Calculated properties

crystal, symmetry, case, functional, remark, result, experiment
Ag5Ir2, C2/m, -, HSEsol+SOC, -, density of states N(E) averaged over approximately EF ± 0.2 eV 0.434 states/eV per atom, -
BaO3Pb2, Imma, -, DSH, -, theoretical electronic band gap 2.72 eV, -
Sc2ZnAl, Fm-3m, -, r2SCAN, -, a 6.716 Å; volumetric mass density 3.996 g/cm^3; nearest-neighbor distance averaged over all atoms 2.908 Å, -
N6TaW5, P3m1, -, PET-OMat-S (machine-learned potential), -, frequency of the lowest Γ-point optical mode (negative values denote imaginary frequencies) 31.32 cm-1, -
AuMgSe4Zn2, I-42m, -, HSE06, -, average volume per atom 24.5 Å3/atom, -
Pt2S2Se4Ti, Cm, on the lattice of ZrPt2S2Se4, rVV10, without LO-TO splitting, highest Γ-point phonon frequency 363 cm-1, -
Ba4C3Ir2NPt2, Fmmm, -, PET-OMat-S (machine-learned potential), -, GH 35.21 GPa; Young's modulus (Voigt–Reuss–Hill average) 93.05 GPa; Poisson's ratio νH in the Hill approximation 0.321; vL (polycrystal) 3.961 km s⁻¹; polycrystalline shear wave velocity 2.032 km s⁻¹; Debye temperature (elastic) 240.8 K, -
CdHg2ZnTe4, Pmm2, -, r2SCAN, -, theoretical lowest direct bandgap 0.363 eV, -
MgSSe4Zn4, R3m, at 4.5 GPa, PBEsol, without LO-TO splitting, highest Γ-point phonon frequency 364 cm-1, -
CdCu2O3, Pmmn, -, r2SCAN, -, formation energy -0.85 eV atom⁻¹, -
As3SbSiSnZn2, P1, -, r2SCAN, -, average volume per atom 24.8 Å3/atom, -
In3LaPt, I4mm, +1% biaxial strain in the (001) plane, r2SCAN, -, theoretical electronic band gap 0.00 eV, -
C4GePb4Sn, I-4, -, r2SCAN, -, formation energy 1.10 eV atom⁻¹, -
CuNiV6, Pm-3, -, WC, -, density of states N(E) averaged over approximately EF ± 0.2 eV 1.583 states/eV per atom, -
CdHg3S2SeTe, Cm, -, PBEsol, -, theoretical electronic band gap 0.00 eV, -
CGeSi4, Cm, -, PET-OMat-S (machine-learned potential), -, GH 70.59 GPa; Young's modulus (Voigt–Reuss–Hill average) 173.1 GPa; Poisson's ratio νH in the Hill approximation 0.226; empirical Vickers hardness estimate 10.66 GPa; vL (polycrystal) 7.885 km s⁻¹; polycrystalline shear wave velocity 4.690 km s⁻¹, -
AgZnSbO4, I-4, -, MACE-MPA-0 (machine-learned potential), -, stiffness matrix element C44 18.37 GPa; Poisson's ratio νH in the Hill approximation 0.368; vL (polycrystal) 3.719 km s⁻¹; polycrystalline shear wave velocity 1.699 km s⁻¹; Debye temperature (elastic) 219.3 K, -
C4TaTi2W, Pmm2, -, LAK, -, formation energy -0.14 eV atom⁻¹, -
Cl6GeRbSc, P312, -0.75% biaxial strain in the (10-10) plane, evGW0@r2SCAN, -, theoretical electronic band gap 6.32 eV, -
Ag4Al2GdY5, I4/mmm, -, r2SCAN, -, "density of states N(E) averaged over approximately EF ± 0.4 eV 0.641 states/eV per atom; spin polarisation near the Fermi level 13.11 %; max. Γ phonon freq. (computed cell) 261.9 cm-1; highest spin magnetic moment among all atomic sites 7.256 μ_B; energy of mixing ΔE_mix (reference states: Y3Ag2Al and Gd3Ag2Al, both in space group P4/mmm) 1.810 meV per atom", -
Cd2Zn2S3Se, Cmm2, -, optB88-vdW, -, average volume per atom 23.4 Å3/atom, -
hafnium disulfide (HfS2), R-3m, at 0.5 GPa, evGW0@PBEsol, -, theoretical lowest direct bandgap 3.236 eV, -
zinc cyanamide (ZnCN2), I-42d, -0.5% uniaxial strain along [110], r2SCAN, -, a 8.765 Å; lattice constant c 5.422 Å; volumetric mass density 3.362 g/cm^3; nearest-neighbor distance averaged over all atoms 1.411 Å; minimum first-shell distance around N 1.223 Å; longest N bond length in the first coordination shell 1.224 Å, "unstrained ZnCN2 (I-42d): a = 8.805, c = 5.433 Å (single crystal, 293 K, single-crystal X-ray diffraction)"
ilmenite-type magnesium metagermanate, -, -, PBEsol, -, total (electronic + ionic) dielectric constant 10.9, "MgGeO3 (Pbca): static permittivity = 6.8 (polycrystal, microwave dielectric measurement)"
CdFe2PSi, I4mm, -, r2SCAN, -, volumetric mass density 6.947 g/cm^3; nearest-neighbor distance averaged over all atoms 2.359 Å; a 3.882 Å; lattice constant c 8.982 Å; ⟨d⟩ from the Cd site to its 22 NNs 3.172 Å, -
AgCNO, Cmcm, +1% biaxial strain in the (100) plane, rVV10, -, frequency of the lowest Γ-point optical mode (negative values denote imaginary frequencies) 28.10 cm-1, -
Nb3Se2Ta, P4mm, -3% biaxial strain in the (001) plane, r2SCAN+D3(BJ), -, density of states N(E) averaged over approximately EF ± 0.2 eV 0.667 states/eV per atom; E_strained − E_unstrained 37.71 meV per atom; average in-plane stress (tensile positive) -10.84 GPa, -
AlAs3Ga3P, Pmm2, +1.5% biaxial strain in the (001) plane, GFN1-xTB (tight binding), -, E_strained − E_unstrained 2.658 meV per atom; average in-plane stress (tensile positive) 1.218 GPa, -
Gd3RhZn2, P4/mmm, -, r2SCAN, -, density of states N(E) averaged over approximately EF ± 0.2 eV 0.602 states/eV per atom; spin polarisation near the Fermi level -2.07 %; GH 28.33 GPa; Young's modulus (Voigt–Reuss–Hill average) 75.28 GPa; stiffness matrix element C11 111.1 GPa; stiffness matrix element C12 58.60 GPa, -
Be3Zn2SeTe4, R3m, -2.25% uniaxial strain along [11-20], r2SCANh, -, theoretical electronic band gap 2.15 eV, -
Hf2NiV3, R-3m, on the lattice of Ta2V3Ni, r2SCAN, without LO-TO splitting, highest Γ-point phonon frequency 364 cm-1, -
BiIK2O6, Fm-3m, -, r2SCAN, doubtful: two programs disagree under PBEsol, formation energy -1.25 eV atom⁻¹, -